Calculations on α′-FeCo with EAM (force field) yield an average volume per atom of 11.4 Å³ per atom. In the lab, it shows a volume of 11.66 Å³/atom (diffraction).
With r2SCAN+D3(BJ), we obtain for H4MgCdO4 (C2/m) an average volume per atom of 8.8 Å³ per atom.
With PBEsol, we obtain for WMoP3As (Cm) an average volume per atom of 15.0 Å³ per atom.
With MACE-MPA-0 (machine-learned potential), we obtain for Sr3Ru2SnO9 (P4/mmm) (+2% isotropic strain within the (110) plane) an average volume per atom of 13.4 Å³ per atom.
With PET-MAD-S 1.6 (machine-learned potential), we obtain for RhPd (R-3m) (+2.25% biaxial strain in the (0001) plane) an average volume per atom of 14.7 Å³ per atom.
Calculations on HfZrAs2P2 (Pm) (-1.2% uniaxial strain along [100]) with PET-MAD-S 1.6 (machine-learned potential) yield an average volume per atom of 17.7 Å³ per atom.
With r²SCAN, we obtain for TaSi3C4 (P3m1) an average volume per atom of 11.3 Å³ per atom.
Calculations on Bi2RuFeO6 (R3) with PBE yield an average volume per atom of 12.8 Å³ per atom.
With SevenNet-l3i5 (machine-learned potential), we obtain for Hf8Al4CN3 (P-3m1) an average volume per atom of 16.3 Å³ per atom.
With PBEsol, we obtain for AgPd2Sn (F-43m) an average volume per atom of 16.4 Å³ per atom.
With PET-OMAD-S (machine-learned potential), we obtain for PbHgSeTe (P4/mmm) (at 4 GPa) an average volume per atom of 26.4 Å³ per atom.
With PBEsol, we obtain for MgHfNb2 (Pmm2) (at a pressure of 8 GPa) an average volume per atom of 18.0 Å³ per atom.
With PBE, we obtain for YTiZr2 (P3m1) (-1.5% biaxial strain in the (0001) plane) an average volume per atom of 23.3 Å³ per atom.
With PET-OMat-S (machine-learned potential), we obtain for GeSiO4 (Cmmm) (+1% isotropic strain within the (001) plane) an average volume per atom of 9.0 Å³ per atom.
Calculations on BiSb3Te6 (R3m) (-0.5% biaxial strain in the (0001) plane) with SevenNet-0+D3(BJ) (machine-learned potential) yield an average volume per atom of 31.8 Å³ per atom.
With PBE, we obtain for Sc4AlN5 (R-3m) (-0.5% uniaxial deformation along [11-20]) an average volume per atom of 10.9 Å³ per atom.
With PET-OMat-S (machine-learned potential), we obtain for MoCoSi4 (R-3m) (at a pressure of 1.5 GPa) an average volume per atom of 14.2 Å³ per atom.
Calculations on CuO (P42/mmc) (+0.5% biaxial strain in the (001) plane) with PET-OMat-S (machine-learned potential) yield an average volume per atom of 11.1 Å³ per atom. In experiments on unstrained CuO (C2/c), the volume is 10.11 Å³/atom (diffraction).
With PBEsol, we obtain for Mg2PdZn (P4/mmm) an average volume per atom of 16.3 Å³ per atom.
Calculations on Li2CuGe (F-43m) with PBE yield an average volume per atom of 13.5 Å³ per atom.
Calculations on Mg2SSe (R-3m) with PET-MAD-S 1.6 (machine-learned potential) yield an average volume per atom of 19.1 Å³ per atom.
With AM05, we obtain for RuAl2 (Fddd) (+2% uniaxial deformation along [100]) an average volume per atom of 13.8 Å³ per atom.
With PBE+D3(BJ), we obtain for MgZn3S2Se2 (P3m1) (at a pressure of 8 GPa) an average volume per atom of 19.7 Å³ per atom.
Calculations on HfZrO4 (I41/a) with r²SCAN yield an average volume per atom of 11.1 Å³ per atom.
With PBE, we obtain for NiAl (P-6m2) an average volume per atom of 12.6 Å³ per atom. In the lab, NiAl (Pm-3m) shows a volume of 11.96 Å³/atom (diffraction).
Calculations on NaLiCu2Se2 (P4mm) (-3% uniaxial strain along [001]) with PBEsol yield an average volume per atom of 17.1 Å³ per atom.
Calculations on La2FeCoSi2 (P-4m2) (-1.5% isotropic strain within the (001) plane) with PET-OMat-S (machine-learned potential) yield an average volume per atom of 19.5 Å³ per atom.
With r²SCAN, we obtain for InTe (Fm-3m) an average volume per atom of 30.0 Å³ per atom. Experiment gives InTe (Fm-3m) a volume of 29.22 Å³/atom (diffraction).
With PET-OMat-S (machine-learned potential), we obtain for lacunar spinel Mo4GaSe8 an average volume per atom of 20.9 Å³ per atom. In experiments on it, the volume is 20.17 Å³/atom (diffraction).
With SevenNet-l3i5 (machine-learned potential), we obtain for CdMnO2 (R-3m) (at a pressure of 10 GPa) an average volume per atom of 11.6 Å³ per atom.
With CHGNet 0.3.0 (machine-learned potential), we obtain for LiMg6GaO8 (P4/mmm) (-1% uniaxial deformation along [110]) an average volume per atom of 9.5 Å³ per atom.
Calculations on cubic SrTiO3 (Pm-3m) (at a pressure of 2 GPa) with revPBE yield an average volume per atom of 12.3 Å³ per atom. As measured, SrTiO3 (Pm-3m) at ambient pressure has a volume of 11.91 Å³/atom (diffraction).